First-principles data

| compound | space group | case | theory | volume per atom [Å^3/atom] | experiment |
|---|---|---|---|---|---|
| Mg2PN3 | Cmc21 | - | r2SCAN meta-GGA | 11 | volume 10.87 Å³/atom (diffraction) |
| BeSnF4 | No. 11 | - | r2SCAN+rVV10 | 14 | - |
| Y4Al2O9 | P21/c | - | r2SCAN meta-GGA | 14 | volume 13.60 Å³/atom (293 K, diffraction) |
| Sr1.25Ca3.75Si3 | No. 140 | random alloy | r2SCAN meta-GGA | 28 | - |
| Sr2WO5 | No. 62 | - | r2SCAN meta-GGA | 14 | - |
| ScGe0.5Ga0.5 | Cmcm | random alloy | r2SCAN meta-GGA | 19 | - |
| SnV2O7 | No. 205 | - | r2SCAN meta-GGA | 17 | - |
| Sc0.75Cr0.25N | Fm-3m | random alloy | r2SCAN meta-GGA | 11 | - |
| CaCu5-type YCu5 | - | - | r2SCAN meta-GGA | 15 | volume 14.76 Å³/atom (diffraction) |
| Ba6Mg7F26 | No. 71 | - | r2SCAN meta-GGA | 14 | - |
| Cu (copper) | - | - | r2SCAN meta-GGA | 11 | volume 11.60 Å³/atom (diffraction) |
| Ca4Ir0.25Pd0.75O6 | No. 167 | random alloy | r2SCAN meta-GGA | 13 | - |
| ZrNbTe4 | No. 10 | - | r2SCAN+rVV10 | 29 | - |
| MgZn2O3 | No. 9 | - | r2SCAN meta-GGA | 12 | - |
| Sr2Ru3O10 | No. 2 | - | r2SCAN meta-GGA | 12 | - |
| Heusler Ni2MnSb | No. 225 | - | r2SCAN meta-GGA | 14 | volume 13.50 Å³/atom (diffraction) |
| PdNF | No. 2 | - | r2SCAN+rVV10 | 14 | - |
| Au3In0.75Sc0.25 | No. 59 | random alloy | r2SCAN meta-GGA | 18 | - |
| Sr2Cu0.75Pd0.25O3 | No. 71 | random alloy | r2SCAN meta-GGA | 15 | - |
| Zn0.75Fe0.25V2O4 | I41/a | random alloy | r2SCAN+U | 11 | - |
| rock-salt tin monotelluride | - | - | r2SCAN+rVV10 | 32 | volume 31.55 Å³/atom (diffraction) |
| Na6Be8O11 | P-1 | - | r2SCAN meta-GGA | 10 | volume 10.64 Å³/atom (diffraction) |
| Ru0.767Co0.233Ga | No. 221 | random alloy | r2SCAN meta-GGA | 13 | - |
| AmBr2F | No. 8 | - | r2SCAN+rVV10 | 25 | - |